Calculated properties

We ran DFT-r2SCAN on the Sr-Ni-In compound SrNi$_{2}$In [#51] and found that its shear modulus is 31.5 GPa, its Young's modulus is 80.0 GPa, its Poisson ratio is 0.27, its density is 6.67 g/cm³, its hydrostatic bulk modulus is 55.4 GPa and its universal anisotropy index is 1.6.
Experimentally, ZnTe (zinc blende, F-43m) has a hole mass of 0.6 m_e (single value). Experimentally, ZnTe (zincblende, F-43m) has a hole mass of 0.6 m_e. When the zinc telluride ZnTe [#181] is calculated with r2SCAN+rVV10, the hole mass (in the ab plane) is 2.1 m_e and the hole mass (along c) is 0.12 m_e.
Experiment gives La2Ni2In (tetragonal Mo2FeB2 type, P4/mbm) a Debye temperature of 226 K (single crystal, calorimetric, specific heat). We ran DFT-r2SCAN on the La-Ni-In compound La$_{2}$Ni$_{2}$In [#55] (remark: metallic, and in good metals electrons carry most of the heat) and found that its bulk over shear modulus is 2.53, its longitudinal sound speed is 3.68 km/s, its transverse sound speed is 1.87 km/s, its mean sound speed is 2.10 km/s, its Debye temperature is 220 K and its minimum lattice thermal conductivity is 0.51 W/(m K).
We ran r2SCAN+rVV10 on C$_{12}$H$_{20}$Ge$_{2}$O$_{2}$ [#14] and found that its mean Bader charge (Ge) is 1.59 e, its mean Bader charge (H) is 0.04 e, its mean Bader charge (C) is -0.14 e and its mean Bader charge (O) is -1.15 e.
We ran DFT-r2SCAN on the Hf-Mn-Pt compound Hf$_{3}$Mn$_{2}$Pt [#123] and found that its states at Fermi level with spin-orbit coupling is 0.38 per eV per atom and its cohesive energy with spin-orbit coupling is 5.35 eV/atom.
We ran r2SCAN+rVV10 on TlGdSe2 [R-3m] and found that its electron mass (in the ab plane) is 1.0 m_e and its electron mass (along c) is 3.4 m_e.
When C32H30S2 [P-1] is calculated with r2SCAN+rVV10, the electron mass (at 18° from [1−10]) is 1.6 m_e and the electron mass (at 18° from [110]) is 9.2 m_e.
We ran r2SCAN+rVV10 on RbKNbBr6 [P-31c] and found that its field gradient Vzz (Rb) is 1.63 ×10²¹ V/m², its field gradient's asymmetry (Rb) is 0.41, its quadrupole coupling size (Rb) is 5.27 MHz, its highest NQR line (Rb) is 2.71 MHz, its field gradient Vzz (K) is 0.92 ×10²¹ V/m² and its field gradient's asymmetry (K) is 0.04.
We ran DFT-HSE06 on the cesium silver lutetium bromide Cs$_{2}$AgLuBr$_{6}$ [#225] and found that its calculated band gap is 4.38 eV.
When the V-Pd compound V$_{2}$Pd$_{3}$ [#139] is calculated with DFT-r2SCAN, the volume is 14.5 Å³ per atom.
When Ba2Ca3Al3Ge4 [P-62m] is calculated with DFT-r2SCAN, the mean Bader basin volume (Ba) is 30.2 Å³, the mean Bader basin volume (Ca) is 16.0 Å³, the mean Bader basin volume (Al) is 18.9 Å³ and the mean Bader basin volume (Ge) is 41.4 Å³.
We ran r2SCAN+U on WP4O12 [C2/c] and found that its Curie Weiss temperature is -7.2 K.
We ran DFT-r2SCAN on the tin iridium oxide SnIrO$_{4}$ [#65] and found that its resistivity times mean free path along worst axis is 217 ×10⁻¹⁶ Ω m².
When the sodium bismuth chloride NaBiCl$_{4}$ [#15] is calculated with r2SCAN + spin-orbit coupling, the valence spin splitting is 0.00 meV, the valence spin splitting coefficient α is 0.00 eV Å, the conduction spin splitting is 0.00 meV and the conduction spin splitting coefficient α is 0.00 eV Å.
When the barium gold silicide Ba$_{2}$AuSi [#63] is calculated with DFT-r2SCAN, the electrons per atom (filled shells, Ba 5p) is 6.0, the band centre from the Fermi level (filled shells, Ba 5p) is -14.11 eV, the electrons per atom (filled shells, Au 5d) is 9.8, the band centre from the Fermi level (filled shells, Au 5d) is -4.83 eV, the electrons per atom (filled shells, Si 3p) is 3.5 and the band centre from the Fermi level (filled shells, Si 3p) is -2.03 eV.
When the Mo-Zn compound MoZn$_{13}$ [#12] is calculated with DFT-r2SCAN, the field gradient Vzz (Mo) is -5.71 ×10²¹ V/m², the field gradient's asymmetry (Mo) is 0.56, the quadrupole coupling size (Mo) is 3.04 MHz and the highest NQR line (Mo) is 0.864 MHz.